With PET-OMAD-S (machine-learned potential), we obtain for VGeSi (space group I4mm) an E_f of -0.35 eV/atom. With revTPSS, we obtain for Nb4Fe4Sb3As (space group P-43m, #215) an E_f of -0.35 eV/atom. Calculations on HfCu2In (space group Fm-3m, #225) with DFT (LDA) yield an E_f of -0.24 eV/atom. Calculations on Pt3Cd (space group Pm-3m, #221) with DFT (r2SCAN) yield an E_f of -0.24 eV/atom. With DFT (r2SCAN), we obtain for WTaN2 (space group P3m1, #156) an E_f of -0.45 eV/atom. With DFT-PBEsol, we obtain for MoNb2N3 (space group P-6m2, #187) an E_f of -1.04 eV/atom. Calculations on CdMgSSe (space group P3m1, #156) with DFT-PBEsol yield an E_f of -0.93 eV/atom. With DFT (r2SCAN), we obtain for TiNbCN (space group R3m) an E_f of -1.25 eV/atom. Calculations on VNbC2 (space group P-6m2, #187) with AM05 yield an E_f of -0.32 eV/atom. Experimentally, TiN (Fm-3m) has a formation enthalpy of -336.4 kJ/mol (298 K). With SevenNet-0 (machine-learned potential), we obtain for rock-salt TiN (space group Fm-3m) an E_f of -1.80 eV/atom. Experimentally, SrMoO4 (I41/a) has a formation enthalpy of -1548 kJ/mol (powder, 298.15 K, solution calorimetry). Calculations on scheelite-type SrMoO4 (space group I41/a) with DFT-PBEsol yield an E_f of -2.64 eV/atom. With DFT-PBEsol, we obtain for BaSrAl8 (space group Cmmm) an E_f of -0.23 eV/atom.